First-principles data

When BaSrMg2Si2 in P4mm, No. 99 is calculated with GGA-PBEsol, the N(E) within ~0.4 eV of EF is 0.162 states/eV per atom.

When GaAlNP in P3m1, No. 156 (constrained to the GaAlNAs lattice) is calculated with GGA-PBEsol (remark: without LO-TO splitting), the maximum zone-center phonon frequency (no LO-TO splitting) is 657 cm⁻¹.

When RbAlSi in P63/mmc, No. 194 is calculated with r2SCAN meta-GGA, the volumetric mass density is 2.561 g/cm3, the mean nearest-neighbor separation is 2.905 Å, the a-axis length is 4.247 Å, the c-axis length is 11.67 Å and the average of the 12 shortest interatomic distances from the Rb site is 3.811 Å.

We ran RS-DDH on Ba2SrMgS4 in Cmmm, No. 65 and found that its calculated band gap is 3.61 eV.

We ran r2SCAN+rVV10 on Sr4SeTeS2 in Cmmm, No. 65 and found that its directionally averaged hole effective mass (harmonic mean) is 0.468 m0 and its E_mix (ref. Sr4SeTe3 and Sr4SeS3, both Cmmm) is 49.53 meV/atom.

When Y2Pt3CuAl2 in P3m1, No. 156 is calculated with r2SCAN+rVV10, the N(E) within ~0.2 eV of EF is 0.502 states/eV per atom.

We ran GGA-PBEsol on AlInF4 in C2/c, No. 15 and found that its formation enthalpy is -2.91 eV atom⁻¹.

When AlB2N3 in Cm, No. 8 (+2% biaxial strain parallel to (001)) is calculated with HSE06 hybrid DFT, the calculated smallest valence-to-conduction band gap at the same k-point is 4.568 eV.

When SrAs2Sc2O7 in R32, No. 155 is calculated with GGA-PBEsol, the bulk modulus B is 49 GPa.

When GeS2 in P42/nmc, No. 137 (shear strain of +1.2% between the [100] and [001] directions) is calculated with DD-RSH-CAM, the calculated smallest valence-to-conduction band gap at the same k-point is 2.939 eV.

When HfWMo2Te8 in C2, No. 5 is calculated with vdW-DF, the formation enthalpy is -0.22 eV atom⁻¹.

We ran GGA-PBEsol on YRuIrGa2 in I-4m2, No. 119 and found that its bulk modulus B is 140 GPa.

When Ga4PAs2Sb in P-42m, No. 111 is calculated with PET-OMAD-S (machine-learned potential), the formation enthalpy is -0.26 eV atom⁻¹.

We ran M06-HF on Al5AsSb4 in I-4, No. 82 and found that its calculated smallest valence-to-conduction band gap at the same k-point is 5.938 eV.

We ran SevenNet-0 (machine-learned potential) on AgZnVO4 in I-4, No. 82 (+0.8% biaxial strain parallel to (100)) and found that its lowest zone-center optical phonon frequency (negative if imaginary) is 51.15 cm⁻¹.

When MnIr in Pmma, No. 51 is calculated with HSE06 hybrid DFT (remark: not the ground state; doubtful), the atomic volume is 12.1 A^3/atom. In the lab, MnIr (P4/mmm) shows a volume of 13.53 Å³/atom (diffraction).

We ran PBEsol+D3 on chalcopyrite ZnSiAs2 in I-42d, No. 122 and found that its atomic volume is 20.9 A^3/atom.

When TaMo4 in I4/m, No. 87 (+2.4% biaxial strain parallel to (001)) is calculated with HSE06 hybrid DFT, the N(E) within ~0.2 eV of EF is 0.396 states/eV per atom, the energy difference ΔE with respect to the unstrained lattice is 30.93 meV/atom and the average in-plane normal stress (+ tensile, − compressive) is 12.45 GPa.

When CsRbCaCl4 in I4mm, No. 107 (-1.2% biaxial strain parallel to (001)) is calculated with GGA-PBEsol, the energy difference ΔE with respect to the unstrained lattice is 1.450 meV/atom and the average in-plane normal stress (+ tensile, − compressive) is -0.595 GPa.

We ran GGA-PBEsol on Sr4ZnIn in P4/mmm (-2.4% uniaxial strain along [001]) and found that its atomic volume is 36.5 A^3/atom.

We ran MS2 on Ag7Pt in Fm-3m, No. 225 and found that its atomic volume is 16.4 A^3/atom.

When RbBiSTe in R3m (on the lattice of CsBiSTe) is calculated with HSE06 hybrid DFT, the calculated band gap is 1.99 eV.

When CaCdSe2 in P4/mmm, No. 123 is calculated with vdW-DF-cx, the formation enthalpy is -1.37 eV atom⁻¹.

We ran PET-OMAD-S (machine-learned potential) on ZnBr3 in C2, No. 5 and found that its lowest zone-center optical phonon frequency (negative if imaginary) is 27.32 cm⁻¹.

We ran PET-MAD-S 1.6 (machine-learned potential) on Cu3Pt in Pm-3m, No. 221 and found that its atomic volume is 12.5 A^3/atom.

We ran GGA-PBEsol on K2MgH3F in Immm, No. 71 (pressurized to 6 GPa) and found that its calculated smallest valence-to-conduction band gap at the same k-point is 4.040 eV.

When CaS2 in Immm, No. 71 (constrained to the BaS2 lattice) is calculated with HSE06 hybrid DFT, the calculated smallest valence-to-conduction band gap at the same k-point is 3.021 eV.

When Ga2Al3P3N2 in R3m is calculated with SevenNet-l3i5 (machine-learned potential), the formation enthalpy is -0.45 eV atom⁻¹.

When HgBe3STe3 in Amm2, No. 38 is calculated with vdW-DF2, the electron effective mass is 0.09 m0.

We ran DFT-LDA on Na3ZnF6 in R3, No. 146 (remark: doubtful: the average over energy may be far from the value at the Fermi level itself, and can even change the other way) and found that its N(E) within ~0.2 eV of EF is 1.009 states/eV per atom.

When Hf4TaW3Si4 in I-42m, No. 121 (-2.25% biaxial strain parallel to (001)) is calculated with optB88-vdW (remark: doubtful), the N(E) within ~0.4 eV of EF is 0.433 states/eV per atom.

We ran GGA-PBEsol on CaSc2O4 in Cmcm, No. 63 and found that its bulk modulus B is 159 GPa.